DFT results

## Fr3CsBr4Cl4 in Amm2
DFT-PBEsol results
calculated band gap Eg: 2.55 eV

## InB3Sb2As2 in Amm2
DFT (LDA) results
wavenumber of the lowest-lying optical phonon at the Brillouin zone centre (negative if imaginary): 25.06 1/cm

## Pd3Zn in #221
PET-MAD-S 1.6 (machine-learned potential) results
mean atomic volume: 14.4 Å³ per atom

## Hg2C2P3N in #4
DFT (LDA) results
electron effective mass: 0.43 m_0

## La2RuTe in #166
DFT-PBEsol results
wavenumber of the lowest-lying optical phonon at the Brillouin zone centre (negative if imaginary): -89.96 1/cm

## Pt5AlSn in #123
PET-OMat-S (machine-learned potential) results
polycrystalline shear modulus in the Voigt-Reuss-Hill approximation: 64.01 GPa
Hill Young's modulus EH: 170.6 GPa
second-order elastic constant C11: 221.4 GPa
second-order elastic constant C12: 142.8 GPa
second-order elastic constant C13: 140.4 GPa
second-order elastic constant C33: 236.4 GPa

## ScZrIn in #63
HISS results
calculated band gap Eg: 0.00 eV

## FePdCu2 in #99, ε_[100] = +2%, uniaxial
hybrid DFT (HSE06) results
remark: doubtful: the run may have ended in a false, metastable or unconverged electronic or spin state
wavenumber of the lowest-lying optical phonon at the Brillouin zone centre (negative if imaginary): 106.1 1/cm

## Sr2MgCrO6 in #87
M06-SX results
calculated min. direct gap: 1.794 eV

## CsBe4P3 in #123
DFT (LDA) results
mean atomic volume: 15.9 Å³ per atom

## Na2Li2SnO4 in #12
MACE-MPA-0 (machine-learned potential) results
ΔEf: -1.86 eV atom⁻¹

## 15R-ZnS in R3m
DFT (r2SCAN) results
average lattice thermal conductivity at 300 K: 31.69 W m-1 K-1
κL (⊥ c, 300 K): 32.27 W m-1 K-1
average κL at 300 K (isotopically pure): 35.15 W m-1 K-1
experimental value: ZnS (cubic, F-43m): thermal conductivity 27 W/(m K) (single crystal, undoped); ZnS (wurtzite, P63mc): thermal conductivity 27 W/(m K) (in the basal plane)

## Sc2Se2Te in Immm
MACE-MPA-0+D3(BJ) (machine-learned potential) results
polycrystalline shear modulus in the Voigt-Reuss-Hill approximation: 33.22 GPa
Hill Young's modulus EH: 78.32 GPa
ν (Hill average): 0.179
polycrystalline longitudinal sound velocity: 4.161 km/s
isotropic aggregate VS: 2.602 km/s
Debye temperature from elastic constants: 290.2 K

## Ba2LaPt3Sn3 in R32
hybrid DFT (HSE06) results
remark: doubtful: the cell and its end members may not have kept one structure
mixing energy relative to BaPtSn and LaPtSn in the P-6m2 structure: 39.71 meV/atom

## RhAl3 in #63
PBEsol+DMFT results
largest local d moment surviving at long times in the paramagnet: 0.026 μ_B
max. d-shell μ_inst: 1.121 μ_B
m*/m_band: 1.030

## VZn3 in P63/mmc
DFT-PBEsol results
mean atomic volume: 13.4 Å³ per atom
experimental value: VZn3 (Pm-3m): volume 14.24 Å³/atom (diffraction)

## NaSbSe2 in #166
DFT-PBEsol results
mean atomic volume: 25.3 Å³ per atom

## Ba2NiAgN in P4/mmm
optB88-vdW results
mean atomic volume: 24.0 Å³ per atom

## K2ThSnSe4 in #10
rev-vdW-DF2 results
mean atomic volume: 30.9 Å³ per atom

## Cs2Sn2O3 in R-3m
r2SCAN+rVV10 results
mean atomic volume: 25.3 Å³ per atom
experimental value: Cs2Sn2O3 (Pnma): volume 26.63 Å³/atom (diffraction)

## Ir2Ni in #164
hybrid DFT (HSE06) results
DOS within ~0.2 eV of EF: 0.512 states/eV per atom
spin polarization P close to the Fermi level: 8.20 %
largest on-site spin moment: 1.261 μ_B

## Rh2ZnIn in #123
DFT-PBEsol results
mean atomic volume: 14.6 Å³ per atom

## MgIr2Sn2 in #164, biaxially strained by +0.75% in the (11-20) plane
DFT (r2SCAN) results
remark: without LO-TO splitting
ω_max(Γ): 299 1/cm

## Mo2Ru in #67, constrained to the Mo2Ag lattice
hybrid DFT (HSE06) results
calculated band gap Eg: 0.00 eV